Crystal  Symmetry  System  Functional  Result  experiment
ordered In0.75Ga0.25Se0.5S0.5  No. 156  under biaxial strain of +1.5% in the (0001) plane  PBE+D3(BJ)  unit-cell edge length a 3.936 angstrom; length of lattice vector c 16.00 angstrom; density ρ 4.922 g/cc; average nearest-neighbour interatomic distance 2.567 angstrom; shortest bond length from S to its first coordination sphere 2.456 angstrom; longest S–X distance (X = first-shell neighbor) 2.548 angstrom  -
B2 CuPd  No. 221  under biaxial strain of -2% in the (001) plane  AM05  average volume per atom 12.8 Å^3/atom  unstrained CuPd (Pm-3m): volume = 13.34 Å³/atom (diffraction)
CdISbSn  No. 59  -  LDA  mean density of states in a window of roughly ±0.2 eV centred on EF 0.369 states/eV per atom  -
rock-salt ClCs  -  -  HSEsol  calculated bandgap energy 6.18 eV  ClCs (ClCs type, Pm-3m): band gap = 8.3 eV (mostly low-temperature values)
InTe  No. 187  under biaxial strain of -1.5% in the (0001) plane  PBE+D3(BJ)  average volume per atom 34.1 Å^3/atom  unstrained InTe (Fm-3m): volume = 29.22 Å³/atom (diffraction)
BaSr2Zr3O9  P-3m1  -  HSE06  calculated bandgap energy 4.80 eV  -
Fe3Mn  No. 166  biaxially strained by +1% in the (11-20) plane, cell otherwise fixed  PET-OMat-S (machine-learned potential)  E_strain 2.803 meV atom⁻¹; mean in-plane stress (negative in compression) 3.812 GPa  -
wurtzite TeZn  -  biaxially strained by +1% in the (0001) plane, cell otherwise fixed  PBE+D3(BJ)  calculated lowest direct bandgap 1.253 eV  TeZn (P63mc): band gap = 2.3 eV (nanostructure, micro-photoluminescence of single nanowires at room temperature)
AgAu3O2  No. 166  under biaxial strain of -1.5% in the (0001) plane  revPBE  calculated lowest direct bandgap 1.040 eV  -
AlInO3  No. 8  under biaxial strain of -3% in the (001) plane  revPBE+D3  E_strain 10.97 meV atom⁻¹; mean in-plane stress (negative in compression) -4.880 GPa  -
ordered K0.5Na1.5Ga3  No. 107  -  PW91  mean density of states in a window of roughly ±0.2 eV centred on EF 0.067 states/eV per atom  -
ordered PbS0.25Se0.75  No. 6  6 GPa  HSE06@PBE  calculated lowest direct bandgap 0.935 eV  -
CoLa2O6Sn  No. 123  6 GPa  PBEsol  (V − V0)/V0 -3.099 %  -
PbS2Zn  No. 59  -  HSE06@PBE  calculated lowest direct bandgap 1.549 eV  -
ordered Ge2.5Si0.5N4  No. 166  under biaxial strain of +3% in the (0001) plane  PBEsol  unit-cell edge length a 5.937 angstrom; length of lattice vector c 13.98 angstrom; density ρ 5.874 g/cc; average nearest-neighbour interatomic distance 1.938 angstrom; shortest bond length from Ge to its first coordination sphere 1.872 angstrom; longest Ge–X distance (X = first-shell neighbor) 2.016 angstrom  -
MoN2Nb  No. 156  -  MACE-MPA-0 (machine-learned potential)  ΔHf -0.53 eV/atom  -